Within r²SCAN+D3(BJ), C<sub>4</sub>H<sub>4</sub>TlI<sub>3</sub>N<sub>2</sub> in P-1, No. 2 (external pressure of 2 GPa) is found to have a cell volume per atom of 17.8 Å^3/atom.
Mg<sub>2</sub>Hg<sub>2</sub>S<sub>3</sub>Se in R-3m, No. 166 was studied in HSE06 hybrid DFT, where its computed E<sub>gap</sub> equals 0.00 eV.
the Ba-Rh-Cu compound BaRh<sub>3</sub>Cu<sub>2</sub> in P6/mmm, No. 191 was studied in MACE-MPA-0 (machine-learned potential), where its B<sub>0</sub> equals 110 GPa.
Within DFT (PBEsol), the Y-Hg-In compound Y<sub>2</sub>Hg<sub>2</sub>In in P4/mbm, No. 127 ((100) biaxial strain, ε = -4.5%) is found to have a cell volume per atom of 23.9 Å^3/atom.
Within HSE06 hybrid DFT, Co6Pd2Sn3Sb in Pmm2 is found to have a magnetic moment per atom of 0.84 μB per atom.
cubic perovskite barium metasilicate was studied in GAM, where its cell volume per atom equals 11.4 Å^3/atom.
AlB2-type zirconium diboride (-1% [0001] uniaxial strain) was studied in SevenNet-l3i5 (machine-learned potential), where its cell volume per atom equals 10.3 Å^3/atom. When unstrained ZrB2 (P6/mmm) is measured, the volume is 10.18 Å³/atom (diffraction).
Hf<sub>2</sub>MnFeIr<sub>2</sub>Al<sub>2</sub> in P-4m2, No. 115 was studied in rVV10, where its cell volume per atom equals 15.2 Å^3/atom.